{"formula": "Pd2Ni", "sg": "No. 139", "case": "+1% uniaxial strain along [001]", "xc": "HSE06", "atomic volume [A^3/atom]": 14.0}
{"formula": "BaMgGaSn2", "sg": "I-4m2", "xc": "HSE06", "atomic volume [A^3/atom]": 28.7}
{"formula": "TaVPt2Al2", "sg": "No. 115", "xc": "HSE06", "atomic volume [A^3/atom]": 17.4}
{"formula": "Pb5Si3", "sg": "No. 38", "xc": "HSE06", "atomic volume [A^3/atom]": 32.2}
{"formula": "CsZn2BO3Cl2", "sg": "No. 155", "case": "-0.5% biaxial strain in the (0001) plane", "xc": "SevenNet-0 (machine-learned potential)", "atomic volume [A^3/atom]": 23.9}
{"formula": "In4Al2PSb5", "sg": "No. 156", "case": "+3% biaxial strain in the (0001) plane", "xc": "PET-OMat-S (machine-learned potential)", "atomic volume [A^3/atom]": 34.1}
{"formula": "Zr2VC3", "sg": "P-3m1", "xc": "HSE06", "atomic volume [A^3/atom]": 11.4}
{"formula": "LiIn2SbTe2", "sg": "No. 119", "case": "+0.75% biaxial strain in the (110) plane", "xc": "PBEsol", "atomic volume [A^3/atom]": 33.3}
{"formula": "Pb6SSe5", "sg": "C2/m", "xc": "GFN1-xTB (tight binding)", "atomic volume [A^3/atom]": 25.5}
{"formula": "SiSn", "sg": "P3m1", "xc": "GFN1-xTB (tight binding)", "atomic volume [A^3/atom]": 27.5}
{"formula": "Nb2B", "sg": "R-3m", "xc": "r2SCAN", "atomic volume [A^3/atom]": 14.3}
{"formula": "Cd5Mn3Se4Te4", "sg": "No. 160", "xc": "PBEsol", "remark": "not the ground state", "atomic volume [A^3/atom]": 29.6}
{"formula": "Ti2MoB2", "sg": "P4/mbm", "xc": "PBEsol", "atomic volume [A^3/atom]": 11.2}
{"formula": "K2HfF4BrCl", "sg": "Cm", "xc": "SevenNet-0 (machine-learned potential)", "atomic volume [A^3/atom]": 22.6}
{"formula": "GaAl3As2PSb", "sg": "No. 8", "xc": "r²SCAN+D3(BJ)", "atomic volume [A^3/atom]": 23.4}
{"formula": "AgCuHgSnTe4", "sg": "No. 82", "xc": "r²SCAN+rVV10+SOC", "atomic volume [A^3/atom]": 31.4}
{"formula": "Zn2HgAsI3", "sg": "No. 6", "case": "+1.6% biaxial strain in the (010) plane", "xc": "PET-OMAD-S (machine-learned potential)", "atomic volume [A^3/atom]": 34.3}
{"formula": "KCd2InSe2S2", "sg": "No. 42", "xc": "HSE06", "remark": "doubtful: it relaxed to a cell whose proportions differ from the given one's by over 8%", "atomic volume [A^3/atom]": 29.5}
{"formula": "Ca2La4CoNi3", "sg": "Cm", "case": "+2% biaxial strain in the (001) plane", "xc": "PBEsol", "atomic volume [A^3/atom]": 25.5}
{"formula": "CaTiPt2Ge", "sg": "No. 119", "xc": "optB88-vdW", "atomic volume [A^3/atom]": 19.5}
{"formula": "Ge2Si", "sg": "No. 164", "xc": "PBEsol", "atomic volume [A^3/atom]": 21.8}
{"formula": "SiSe2", "sg": "I-42d", "xc": "PET-MAD-S 1.6 (machine-learned potential)", "atomic volume [A^3/atom]": 26.1, "measured": "SiSe2 (Ibam): volume 28.28 Å³/atom (diffraction)"}
{"formula": "BaNiSn3", "sg": "No. 107", "case": "-2% biaxial strain in the (001) plane", "xc": "PBEsol", "atomic volume [A^3/atom]": 24.2}
{"formula": "Cu3SbS4", "sg": "No. 215", "case": "+2.4% uniaxial strain along [111]", "xc": "optB88-vdW", "atomic volume [A^3/atom]": 20.5, "measured": "unstrained Cu3SbS4 (I-42m): volume 19.55 Å³/atom (diffraction)"}
{"formula": "TiZrAg", "sg": "I4mm", "xc": "PET-OMat-S (machine-learned potential)", "atomic volume [A^3/atom]": 19.4}
{"formula": "SnGe4SSe4", "sg": "No. 160", "case": "-1% uniaxial strain along [0001]", "xc": "r2SCAN", "atomic volume [A^3/atom]": 24.0}
{"formula": "YCu2GeAs", "sg": "No. 107", "xc": "r2SCAN", "atomic volume [A^3/atom]": 17.0}
{"formula": "Eu2Mg4AgAu", "sg": "Amm2", "xc": "HSE06", "atomic volume [A^3/atom]": 26.2}
{"formula": "Ba4Y3LuO10", "sg": "No. 8", "case": "-1% biaxial strain in the (010) plane", "xc": "r2SCAN", "atomic volume [A^3/atom]": 18.2}
{"formula": "AlB2-type YSi2", "case": "+3.6% uniaxial strain along [1-100]", "xc": "HSE06", "atomic volume [A^3/atom]": 18.9, "measured": "unstrained YSi2 (P6/mmm): volume 17.53 Å³/atom (diffraction)"}
{"formula": "Lu2InSn3O6", "sg": "No. 12", "xc": "SevenNet-l3i5 (machine-learned potential)", "atomic volume [A^3/atom]": 16.1}
{"formula": "CsRbLi3I5", "sg": "No. 8", "xc": "WC", "atomic volume [A^3/atom]": 36.3}